crystal & symmetry & system & experiment & method & remark & calculated band gap [eV] \\
\hline
SnAg2BaS4 & I222 & -0.5% (001) biaxial strain & unstrained SnAg2BaS4 (I222): band gap 1.77 eV (powder, UV-Vis-NIR diffuse reflectance) & PBE0@PBE & - & 2.08 \\
AgLiNa6S4 & C2/m & - & - & WC & - & 2.35 \\
ScInAsCl & R3m & - & - & r2SCAN meta-GGA & - & 1.52 \\
K2N2O3S3 & Pm & - & - & RPBE & - & 1.17 \\
NbScSe2Te2 & P-6m2 & in the YNbSe2Te2 lattice & - & r2SCAN meta-GGA & - & 0.00 \\
1T-SnSSe & - & - & SnSSe (alloy, P-3m1): band gap 1.59 eV (nanostructure, diffuse reflectance) & HSE06 hybrid DFT & - & 1.65 \\
Zr2HfSiO8 & Amm2 & - & - & DFT (PBEsol) & - & 3.45 \\
ordered SnS0.25Se0.75 & Pm & external pressure of 6 GPa & SnS0.25Se0.75 (alloy, Pnma) at ambient pressure: band gap 0.99 eV (77 K) & DFT-LDA & doubtful: the gap is so narrow that the bands may be crossed or inverted & 0.13 \\